Calculated properties

Task: estimate the r2SCAN result for the Ca-Pt-Bi compound Ca8Pt2Bi (No. 12).
Answer: electric field gradient V_zz at Pt -7.65 ×10²¹ V/m² and (V_xx − V_yy)/V_zz at the Pt site 0.69

Task: estimate the r2SCAN+U result for Rb2TlMo3F12 (rubidium thallium molybdenum fluoride) (No. 12).
Answer: magnetization M 0.17 μB per atom

Q: What does r2SCAN give for the Cu-Au compound Cu4Au (No. 12)?
A: The electric field gradient V_zz at Au is -9.06 ×10²¹ V/m², the (V_xx − V_yy)/V_zz at the Au site is 0.25, the magnitude of the Au quadrupole coupling constant is 120 MHz and the max. NQR freq. (Au) is 60.6 MHz.

Q: What does r2SCAN+rVV10 with HSE06 band edges give for orthorhombic GeS(001) on CsCl-type TlCl(100) (remark: this method missed its lab check)?
A: The ΔE_c (GeS relative to TlCl) is -0.10 eV.

Task: estimate the r2SCAN result for the 197Au Mössbauer spectrum of Au2MnSn (P4/mmm).
Answer: Au quadrupole splitting -1.16 mm/s, electric field gradient V_zz at Au -10.9 ×10²¹ V/m² and (V_xx − V_yy)/V_zz at the Au site 0.00

Task: estimate the r2SCAN + spin-orbit coupling result for TiNbNi2Si4 (titanium niobium nickel silicide) (No. 99).
Answer: magnetocrystalline anisotropy constant 0.10 MJ/m³ and magnetocrystalline anisotropy energy 0.023 meV per magnetic atom

Q: What does DD-RSH-CAM give for vanadium on the Bi site in tetragonal scheelite BiVO4?
A: The (+/0) CTL above the VBM is 1.22 eV and the (0/-) CTL below the CBM is 1.07 eV.

Q: What does GW (G0W0@r2SCAN) give for Ag3VO4 (silver vanadium oxide) (No. 15)?
A: The calculated minimum direct band gap is 2.59 eV, the Z_VBM is 0.73, the Z(CBM) is 0.77, the calculated band gap with SOC is 2.18 eV and the calculated smallest same-k valence-to-conduction gap with SOC is 2.58 eV.

Task: estimate the r2SCAN+rVV10 result for the 2D heterostructure SbI3/PbFI.
Answer: interfacial dipole step ΔV 0.015 eV

Task: estimate the r2SCAN result for the Mössbauer signal from 193Ir nuclei in YFeIrGe2 (yttrium iron iridium germanide) (No. 119).
Answer: Ir quadrupole splitting 0.36 mm/s, electric field gradient V_zz at Ir 2.34 ×10²¹ V/m² and (V_xx − V_yy)/V_zz at the Ir site 0.14

Q: What does r2SCAN+U+rVV10 give for Ni(CO3)(O2) (No. 1)?
A: The hole effective mass at 2° from the b axis is 1.6 m_0 and the hole eff. mass (a direction) is 9.6 m_0.

Q: What does r2SCAN+rVV10 with HSE06 band edges give for tetragonal CdSiAs2(101) on tetragonal AgGaS2(101) (remark: this method missed its lab check)?
A: The ΔE_v (CdSiAs2 relative to AgGaS2) is 0.40 eV and the ΔE_c (CdSiAs2 relative to AgGaS2) is -0.42 eV.

Q: What does r2SCAN + spin-orbit coupling give for the Mn-Pd-Zn compound MnPdZn2 (No. 139)?
A: The magnetocrystalline anisotropy constant is 0.14 MJ/m³ and the magnetocrystalline anisotropy energy is 0.051 meV per magnetic atom.

Task: estimate the r2SCAN result for Pt2TiSi (Cmcm).
Answer: electric field gradient V_zz at Pt 7.61 ×10²¹ V/m² and (V_xx − V_yy)/V_zz at the Pt site 0.65

Task: estimate the r2SCAN+rVV10 result for AuSn3As (gold tin arsenide) (No. 12).
Answer: electric field gradient V_zz at Au -11.6 ×10²¹ V/m², (V_xx − V_yy)/V_zz at the Au site 0.42, magnitude of the Au quadrupole coupling constant 154 MHz and max. NQR freq. (Au) 79.0 MHz

Task: estimate the r2SCAN result for Pt2Cu2Ge (platinum copper germanide) (No. 166).
Answer: electric field gradient V_zz at Pt -13.1 ×10²¹ V/m² and (V_xx − V_yy)/V_zz at the Pt site 0.00

Task: estimate the r2SCAN + spin-orbit coupling result for ZrFe4Si2 (zirconium iron silicide) (No. 58).
Answer: orbital contribution to the Zr magnetic moment with spins oriented along the a axis -0.013 Bohr magnetons and orbital moment μ_L of Zr for spins parallel to the c axis -0.017 Bohr magnetons

Q: What does r2SCAN give for Ti4AuAlN2 (titanium gold aluminum nitride) (No. 187)?
A: The electric field gradient V_zz at Au is -36.0 ×10²¹ V/m², the (V_xx − V_yy)/V_zz at the Au site is 0.00, the magnitude of the Au quadrupole coupling constant is 476 MHz and the max. NQR freq. (Au) is 238 MHz.

Task: estimate the r2SCAN + spin-orbit coupling result for n-type conduction in Sr-Mg-Bi compound Sr2MgBi2 (No. 36) (remark: The undoped crystal's own electrons and holes change the coefficient by 10 μV/K or more up to 10¹⁸ per cm³ at 600 K and up to 10¹⁹ at 900 K, and the second set's often at heavier doping and lower temperature too. Those values hang on the gap, and on giving electrons and holes the same relaxation time. r2SCAN usually makes a gap too narrow. HSE06 gives these bands a gap of 0.47 eV).
Answer: maximum PF/τ at 600 K with a Seebeck coefficient of at least 100 μV/K in magnitude 11 ×10¹⁰ W/(m K² s)

Task: estimate the r2SCAN result for the 197Au Mössbauer spectrum of ScAuGe (P-62m).
Answer: Au quadrupole splitting -1.07 mm/s, electric field gradient V_zz at Au -9.28 ×10²¹ V/m² and (V_xx − V_yy)/V_zz at the Au site 0.73

Q: What does r2SCAN give for the a-Al0.9Si0.1O0.94N0.4/4H-SiC insulator-semiconductor interface (remark: a learned potential made the glass)?
A: The density ρ of the insulating film is 2.980 g cm⁻³ and the optical permittivity of the dielectric is 3.144.

Task: estimate the r2SCAN result for Y2Ir3Si (yttrium iridium silicide) (No. 166).
Answer: electric field gradient V_zz at Ir 23.2 ×10²¹ V/m², (V_xx − V_yy)/V_zz at the Ir site 0.89, magnitude of the Ir quadrupole coupling constant 458 MHz and max. NQR freq. (Ir) 258 MHz

Q: What does r2SCAN + spin-orbit coupling give for WCoIr2 (Amm2)?
A: The orbital magnetic moment of cobalt with spins along the b axis is 0.055 Bohr magnetons.

In experiments on Ag2MoO4 (Fd-3m), the optical gap is 3.38 eV (the highest of five samples, the lowest being 3.30 eV, at an unstated temperature, by diffuse reflectance, on a powder).
Q: What does GW (G0W0@r2SCAN) give for spinel Ag2MoO4?
A: The calculated bandgap is 3.92 eV.